Rh3Te8 (space group R-3), P substituting for Te (4-fold site), 1 in 24; TPSS (remark: doubtful: it includes the strain energy of another functional's geometry); ΔE_sub: 0.23 eV
Mg₅AgSn₄ (space group #123), (1 1 0) slab, 4.7 Å thick film; PBEsol (remark: doubtful); N(E) within ~0.2 eV of EF: 0.386 states/eV per atom
NbRu₃Ni₂Al₄ (space group #38), (0 1 0) slab, 6.3 Å thick film; r2SCAN; work function φ: 4.83 eV
Ti₂InN (space group #166), (11-20) slab, 9.2 Å thick film; HSE06; calculated energy gap: 0.00 eV [experiment: bulk Ti2InN (Cr2AlC type, P63/mmc): band gap = 0 eV (a metal, no gap)]
ordered Ga₀.₄Al₀.₆Sb₀.₄P₀.₆ (space group #8); MACE-MPA-0 (machine-learned potential); Voigt–Reuss–Hill shear modulus: 34.49 GPa; Hill Young's modulus EH: 89.25 GPa; maximum zone-centre vibrational frequency of the computational cell: 406.3 cm^-1; mixing enthalpy with respect to Cm Ga₂Al₃Sb₅ and Cm Ga₂Al₃P₅: 27.00 meV per atom; polycrystalline Poisson's ratio ν (Hill average): 0.294; Vickers hardness predicted by an empirical model: 5.208 GPa
Sc2Mn2CoAl (space group C2/m); PBEsol+DMFT; largest local d moment surviving at long times in the paramagnet: 1.097 μB; largest instantaneous d-electron local moment: 2.292 μB; quasiparticle mass enhancement factor m*/mb: 2.019
Tl₃In₂I₅ (space group #12), neutral I-site vacancy (V_I) (next to 1 In and 5 Tl), relative to the pure elements, supercell of 30 atoms; HSE06 (remark: doubtful: it includes the strain energy of another functional's geometry); defect formation energy: 2.82 eV
ZrIrAs (space group #157), neutral As-site vacancy (V_As) (next to 3 Ir and 6 Zr), relative to the pure elements, supercell of 27 atoms; HSE06 (remark: doubtful: it includes the strain energy of another functional's geometry); defect formation energy: 2.82 eV
Ti₄GaC₂As (space group #187); PBEsol (remark: without LO-TO splitting); highest phonon wavenumber at q = 0 (without LO–TO splitting): 641 cm^-1
IrGe₄ (space group #152), In substitutional on Ge (In_Ge) (site 2 of 3), substitution level 1/24; optB88-vdW; N(E) within ~0.4 eV of EF: 0.264 states/eV per atom
Hf₃Co₂NiSi₃ (space group #156), (11-20) slab, 5.9 Å thick film; r2SCAN+rVV10; surface energy: 2.20 J/m2
IrRh₂Co₄ (space group #12), Ag substitutional on Rh (Ag_Rh), substitution level 1/10; HSE06 (remark: doubtful: it includes the strain energy of another functional's geometry); ΔE_sub: 0.87 eV
CuI (copper monoiodide), neutral Cu-site vacancy (V_Cu) in a sheet, supercell of 36 atoms, under iodine-rich conditions; PBEsol; defect formation energy: -0.65 eV
CuCrO₂ (copper(I) chromite) (space group #12); PBEsol; maximum spin magnetic moment on a single atom: 2.661 μB [experiment: CuCrO2 (R-3m): ordered moment = 2.8 μB (single crystal, for Cr, 5 K, neutron diffraction)]
YAlC (space group Cmcm), (110) surface, 13.0 Å film; rMS-RPBEl (remark: doubtful: it includes the strain energy of another functional's geometry); surface energy: 2.03 J/m2
CaLaCuSSe₂ (space group #63), Sc substitutional on Ca (Sc_Ca), substitution level 1/6; r2SCAN+D3(BJ); ΔE_sub: 1.70 eV
L12 Pt3Sn (space group Pm-3m), Ag substituting for Pt, 1 in 24; PBEsol; N(E) within ~0.4 eV of EF: 0.291 states/eV per atom
SnGe₅S₄Se₈, free-standing 2D crystal; PBEsol; average nearest-neighbor distance: 2.481 Å; thickness between the outermost atoms: 3.157 Å; lattice parameter a: 7.122 Å; length of lattice vector b: 9.385 Å; avg. distance from Sn to its 6 NNs: 2.596 Å; avg. distance from Ge to its 6 NNs: 2.517 Å
ScCr5 (space group C2/m); r2SCAN; average volume per atom: 12.7 Å³ per atom
Ba₁₁CaSi₂₄ (space group #166); LDA; N(E) within ~0.4 eV of EF: 0.542 states/eV per atom
CrGaAl₂ (space group #139); PBEsol; N(E) within ~0.4 eV of EF: 0.373 states/eV per atom; maximum spin magnetic moment on a single atom: 1.657 μB
Ti₆InBi (space group #38), neutral Ti-site vacancy (V_Ti) (site 3 of 4), relative to the pure elements, supercell of 32 atoms; r2SCAN; defect formation energy: 1.28 eV
half-Heusler NbCoGe, (1 1 0) slab, 14.0 Å thick film; HISS; CBM depth below vacuum: 3.98 eV
HfTiNiSi₂ (space group #119); r2SCAN; average volume per atom: 15.2 Å³ per atom
MgY₂O₄ (space group #74), Hf substitutional on Y (Hf_Y) (6-fold site), substitution level 1/8; BLYP (remark: doubtful); net spin magnetisation per cell: 0.222 μB; maximum spin magnetic moment on a single atom: 0.060 μB
HfPtZn (space group P21/m); PET-OMat-S (machine-learned potential); average volume per atom: 17.3 Å³ per atom
Au₃Ag₉Sn₄ (space group #156), Pd substitutional on Ag (Pd_Ag) (site 4 of 9), x_Pd = 11.1%; optPBE-vdW; N(E) within ~0.4 eV of EF: 0.354 states/eV per atom
Cu2FeAlO4 (space group P-3m1), (11-20) surface, 4.2 Å film; r2SCAN (remark: doubtful: the cell's symmetry or starting geometry may have kept it from a lower structure); N(E) within ~0.2 eV of EF: 0.217 states/eV per atom; near-EF spin polarization: 55.80 %; maximum spin magnetic moment on a single atom: 3.980 μB
YB₆ (yttrium hexaboride) (space group #221), Te substitutional on B (Te_B), substitution level 1/24; PBEsol; N(E) within ~0.4 eV of EF: 0.160 states/eV per atom
Fe₃Pt₄Cu (space group #123); r2SCAN (remark: doubtful: it includes the strain energy of another functional's geometry); E_f: -0.30 eV/atom
Zn₂GaPN₄ (space group #31); PET-OMAD-S+D3(BJ) (machine-learned potential); E_f: -0.61 eV/atom
Mg₂Ir₅AlB₂ (space group #127), Pt substitutional on Ir (Pt_Ir) (4-fold site), substitution level 1/20; SevenNet-l3i5 (machine-learned potential); ΔE_sub: -0.12 eV